Simulation summary

Experiment gives Pt3Ge2 (Pnma) a volume of 15.83 Å³/atom (diffraction). Within hybrid DFT (HSE06), Pt₃Ge₂ (space group P3̄m1, trigonal) is found to have an atomic volume of 16.9 Å³ per atom.

Within rev-vdW-DF2, ordered Cd₀.₂₅Zn₀.₇₅O (space group P4̄m2, tetragonal) is found to have an atomic volume of 13.1 Å³ per atom.